{"compound": "CaLa₄CeNb₆O₂₄", "space_group": "P1̄", "method": "r²SCAN", "volume [Å³/atom]": 13.6}
{"compound": "B₂O₃", "space_group": "P6̄", "system": "no spin", "experimental value": "B2O3 (P3121): volume = 9.05 Å³/atom (diffraction)", "method": "r²SCAN", "volume [Å³/atom]": 13.6}
{"compound": "BaSc₄Ti₂₂Tc₂₄", "space_group": "P4/mmm", "method": "r²SCAN", "volume [Å³/atom]": 16.6}
{"compound": "Hf₂Zr₄C₄O₃", "space_group": "P2₁/m", "method": "PBEsol", "volume [Å³/atom]": 12.2}
{"compound": "Si₄O₇Te", "space_group": "P3̄m1", "method": "r²SCAN", "volume [Å³/atom]": 29.1}
{"compound": "Zr₇TaNi₈As₈", "space_group": "Pm", "method": "r²SCAN", "volume [Å³/atom]": 15.1}
{"compound": "Sc4ZrNb5InC8", "space_group": "P2/m", "method": "r²SCAN", "volume [Å³/atom]": 14.3}
{"compound": "LiCu₄Cd₁₀Ga₅S₂₀", "space_group": "P2", "method": "r²SCAN", "volume [Å³/atom]": 21.9}
{"compound": "Na₂TeO₄", "space_group": "Pbam", "experimental value": "Na2TeO4 (Pbcn): volume = 13.22 Å³/atom (diffraction)", "method": "HSE06", "volume [Å³/atom]": 12.5}
{"compound": "Ni2ZnGa", "space_group": "P21", "method": "r²SCAN", "volume [Å³/atom]": 12.1}
{"compound": "ThPdIn", "space_group": "P6̄2m", "method": "r²SCAN", "volume [Å³/atom]": 23.3}
{"compound": "K2Li2BaNiAs2S2", "space_group": "Pmma", "method": "r²SCAN", "volume [Å³/atom]": 23.7}